Calculated properties

* Mn<sub>2</sub>Pd<sub>8</sub>Pt in #12: r2SCAN V/N 14.9 Å3/atom
* Ca<sub>6</sub>N<sub>3</sub>Br<sub>2</sub>Cl in #164: r2SCAN V/N 19.9 Å3/atom
* Na<sub>3</sub>SrEu<sub>2</sub>Sb<sub>2</sub>As in #38: r2SCAN+rVV10 V/N 29.1 Å3/atom
* Hf<sub>2</sub>RuAl<sub>3</sub> in #166: r2SCAN V/N 16.7 Å3/atom
* C<sub>6</sub>H<sub>7</sub>Cl<sub>2</sub>N in #2: r2SCAN+rVV10 V/N 10.4 Å3/atom [experiment: volume 10.85 Å³/atom (133 K, diffraction)]
* Sc2MgO in R3m: r2SCAN V/N 17.4 Å3/atom
* Na<sub>4</sub>Y<sub>3</sub>BiO<sub>8</sub> in #166: r2SCAN V/N 14.1 Å3/atom
* Sc2CrVO6 in R3: r2SCAN+U V/N 10.7 Å3/atom